First-principles data

BaSc4GeN3 (Cmcm) by r2SCAN => maximum on-site magnetic moment 0.10 Bohr magnetons, saturation magnetization 0.07 T, Fermi-level spin polarization magnitude 47 %
FeCo2Zn (Fm-3m) by r2SCAN => formation energy from the elements -0.05 eV/atom
NbMo3Co4Si4 (P1) by r2SCAN => V/N 12.2 A^3/atom
K2Ti4O9 (P-3c1) by r2SCAN => formation energy from the elements -3.06 eV/atom
SrO2 (I4/mmm) by r2SCAN => self-trapping energy for holes 1.01 eV, energy of the self-trapped hole level above the valence band maximum 2.78 eV
Ti4SnC3 (P63/mmc) by r2SCAN => bulk modulus 186 GPa
Ba5Ta6O18 (Pmmm) by r2SCAN => shear modulus G 107 GPa, elastic modulus 273 GPa
CaMg3Pt2Ga2 (P3m1) by PBEsol => formation energy from the elements -0.64 eV/atom
Fe4CoCuAs4 (I-4) by r2SCAN => net magnetization 1.22 μB per atom
Ca3N2 (P-1) by r2SCAN => V/N 18.9 A^3/atom
InSb3O6 (P-1) by HSE06 => formation energy from the elements -1.31 eV/atom
(11-22) Sr2La3Ge3 surface (P63/mcm) by r2SCAN => specific surface energy 0.79 J/m²
PS (P21/c) by r²SCAN+rVV10 => formation energy from the elements -0.18 eV/atom; vs experiment: P4S4 (phase not stated): formation enthalpy -170.5 kJ/mol (298 K)
Cs3Y2I9 (C2/c) by r2SCAN => formation energy from the elements -1.74 eV/atom
LiNbO3-type ZnSnO3 (R3c) by HSE06 => calculated direct gap Eg^dir 3.20 eV, ρ_calc 6.87 g/cm³, energy above the lowest-energy combination of other phases 42 meV per atom; vs experiment: band gap 3.4 eV
Ca4In7RhO16 (Pm) by r2SCAN => shear modulus G 73 GPa, elastic modulus 189 GPa
Mo5Al13 (C2/m) by r2SCAN (remark: the magnetic order is undecided) => maximum on-site magnetic moment 0.09 Bohr magnetons, saturation magnetization 0.03 T, Fermi-level spin polarization magnitude 40 %, energy change from FM to the most stable non-FM ordering 2 meV per magnetic atom
MgNbO3 (P-3c1), (10-10) surface by r2SCAN => specific surface energy 1.75 J/m²
KMgBi (P4/nmm) by r2SCAN => ρ_calc 4.48 g/cm³, energy above the lowest-energy combination of other phases -148 meV per atom, E_coh 2.24 eV/atom
SrFeO4 (I41/amd) by r2SCAN => V/N 15.3 A^3/atom
Mg8Hg3ReTe12 (P1) by r²SCAN+rVV10 => net magnetization 0.00 μB per atom
CdZnBe3S5 (P21) by r²SCAN+rVV10 => ρ_calc 3.56 g/cm³, energy above the lowest-energy combination of other phases 30 meV per atom, E_coh 4.07 eV/atom
CuBeAl2GeAs3S2 (C222) by r2SCAN => energy above the lowest-energy combination of other phases 63 meV per atom
Pt3GaGe5 (Imm2) by r2SCAN => shear modulus G 26 GPa, elastic modulus 74 GPa
Ca4Sb3 (I-43d), (100) surface by r2SCAN => vacuum work function 3.05 eV
Cu3Au-type Pd3Pb by r2SCAN => V/N 16.9 A^3/atom; vs experiment: volume 16.16 Å³/atom (diffraction)
PtSn3O8 (Pmn21), point defect V_{O}^{0}, O-rich chemical potentials by r²SCAN+rVV10 => formation energy 3.19 eV
LiCa4AgAs2Se2 (Pmmn) by HSE06 => formation energy from the elements -1.46 eV/atom
Sc3HfC2 (P-3m1) by LDA => V/N 16.1 A^3/atom
Lu7MgAl7SiO24 (P1) by G0W0 with spin-orbit coupling => calculated electronic band gap 8.62 eV
(110) LiRuAl2 surface (Fm-3m) by r2SCAN => vacuum work function 4.26 eV
CaSiN2 (I-42d) by r2SCAN => ρ_calc 3.33 g/cm³, energy above the lowest-energy combination of other phases 17 meV per atom, E_coh 5.51 eV/atom